First-principles data

FeB [P-6m2], +1.5% (11-20) biaxial strain; PBEsol; density of electronic states g(E) within roughly 0.2 eV on either side of the Fermi level: 0.468 states/eV per atom; average vF: 3.442 10⁵ m/s; E(ε) − E(0): 6.821 meV per atom; mean in-plane stress (negative in compression): 9.055 GPa
Ti4N3 [Cmmm], [010] axis strained uniaxially by -1.5%; r²SCAN; lowest optical-branch frequency at the BZ center (negative for an imaginary mode): 216.0 cm⁻¹
Ti4Ru3Al [P4/mmm]; AM05; average volume per atom: 14.4 Å^3/atom
SiO2 [C2221], at 6 GPa; PBEsol; calculated min. direct gap: 5.792 eV [measured: SiO2 (P42/mnm) at ambient pressure: optical gap 8.75 eV (single crystal, 290 K, optical absorption threshold)]
Pb3Se2Te [Imm2], lattice fixed to that of Hg3Se2Te; r²SCAN (remark: without LO-TO splitting); top zone-centre optical mode: 165 cm⁻¹
TaSi [Pnma], [001] axis strained uniaxially by +1%; r²SCAN; density of electronic states g(E) within roughly 0.2 eV on either side of the Fermi level: 0.463 states/eV per atom; E(ε) − E(0): 1.598 meV per atom; axial stress under uniaxial loading (tensile positive): 3.334 GPa
Mg2La3In [P4/mmm]; HSE06; calculated band gap: 0.00 eV
ZnS [P3m1], -2% biaxial strain in the (11-20) plane; HSEsol; calculated min. direct gap: 3.278 eV [measured: unstrained ZnS (sphalerite, F-43m): band gap 3.6 eV (at Γ)]
Ag3TaSe4 [P-43m]; PBEsol; electron band mass: 0.45 m_e
CsKPH [P3m1]; LDA; calculated min. direct gap: 0.936 eV
KCd2AlS4 [I-42m]; AM05; formation energy from the elements: -0.84 eV per atom
BaSrAuO2I [C2/m]; MACE-MPA-0 (machine-learned potential); K0: 41 GPa
AuInTe2 [P1], +1.6% (001) biaxial strain; MS0; mean in-plane stress (negative in compression): 0.706 GPa
Al2Si2SO5 [Cm]; HISS; electron band mass: 0.95 m_e
InGaS2 [P3m1]; LDA; average volume per atom: 22.6 Å^3/atom
BeSe [P42/mnm]; PBE0; calculated band gap: 4.47 eV [measured: BeSe (F-43m): band gap 4.2 eV]
YAuO2 [R-3m]; HSE06 (remark: doubtful: two programs disagree under PBEsol); median of the optical transition energies: 8.090 eV
CuScS2 [I-42d], [001], [110] shear strain component = +2.25%; r²SCAN; E(ε) − E(0): 0.693 meV per atom; stress in shear: 0.471 GPa
Sn2CuIn [P4/mmm]; r2SCAN-L; density of electronic states g(E) within roughly 0.2 eV on either side of the Fermi level: 0.430 states/eV per atom
ordered HgS0.4Se0.2Te0.4 [C2/m], lattice fixed to that of Sn5S2SeTe2; HSE06; calculated band gap: 0.00 eV
CaIr2B2 [Fddd]; HSE06; density of electronic states g(E) within roughly 0.2 eV on either side of the Fermi level: 0.102 states/eV per atom
In2SnTeO8 [Cmmm]; HSE06; calculated band gap: 2.56 eV
BeCdSe2 [Cm], at 1.5 GPa; PBEsol (remark: without LO-TO splitting); top zone-centre optical mode: 517 cm⁻¹
Al3PTe2 [I4/mmm]; TM; formation energy from the elements: -0.19 eV per atom